formula, space group, system, theory, remark, result, experiment
rock-salt SnAs, Fm-3m, at 3 GPa, PBEsol, -, elastic stiffness constant C44 22.39 GPa; polycrystalline Poisson's ratio ν (Hill average) 0.311; vL (polycrystal) 4.404 km/s; polycrystalline transverse sound velocity 2.308 km/s; ΘD (elastic) 272.3 K, SnAs (Fm-3m) at ambient pressure: Debye temperature = 235 K (calorimetric)
ordered Zn₀.₇₅Hg₀.₂₅S, P4̄3m, -, Stillinger-Weber (force field), -, highest Γ-point phonon frequency of the simulation cell 459.9 cm^-1, -
MgSrBaSb₂, Cmc2₁, -, r2SCAN, -, E_f -1.17 eV per atom, -
AlCuBe₂Te₄, I4̄2m, -, r2SCAN, -, volume 25.0 Å³ per atom, -
GaLiS₂, I4̄2d, -, HSE06, doubtful: two programs disagree under PBEsol, volume 20.0 Å³ per atom, GaLiS2 (Pna21): volume = 20.01 Å³/atom (diffraction)
Sn₂Ge₃C₅Si₂, P1, -, SevenNet-0 (machine-learned potential), -, G_VRH 43.47 GPa; VRH-averaged elastic modulus E 114.9 GPa; highest Γ-point phonon frequency of the simulation cell 872.0 cm^-1; polycrystalline Poisson's ratio ν (Hill average) 0.322; vL (polycrystal) 5.497 km/s; polycrystalline transverse sound velocity 2.817 km/s, -
Na2Li2CaP2, R-3m, on the lattice of Na2Li2SrP2, PBEsol, -, lowest optical phonon frequency at Γ (imaginary shown as negative) 114.6 cm^-1, -
ordered TaNbVAs₀.₅P₂.₅, Cm, -, PBEsol+DMFT, -, long-time d-shell moment in the paramagnet (maximum over sites) 0.113 Bohr magnetons; maximum instantaneous local moment of a d shell 1.863 Bohr magnetons; quasiparticle mass enhancement 1.131, -
Au₅Pt, Cmmm, "-3.6% equibiaxial strain in (100), other strain components zero", r2SCAN, without LO-TO splitting, maximum zone-center phonon frequency (no LO-TO splitting) 187 cm^-1, -
InTaO4, Cmmm, +1.5% biaxial strain in the (001) plane, PBEsol, -, elastic strain energy 4.876 meV per atom; ⟨σ∥⟩ (tension positive) 4.645 GPa, -
B2 FeSi, -, -, r2SCAN, "doubtful: the average over energy may be far from the value at the Fermi level itself, and can even change the other way", average DOS within approximately ±0.4 eV of the Fermi level 0.505 states/eV per atom, -
Sn₂Ru, I4/mcm, -, r2SCAN, -, "average DOS within approximately ±0.2 eV of the Fermi level 0.577 states/eV per atom; Drude ħω_p (rms average over x, y and z) 5.526 eV; Drude plasma frequency for light polarized in the basal plane 5.898 eV; intraband plasma energy for polarisation parallel to the c axis 4.692 eV; (ρλ)_avg over directions 10.97 10⁻¹⁶ Ω m²; resistivity–mean free path product in the basal plane 10.00 10⁻¹⁶ Ω m²", -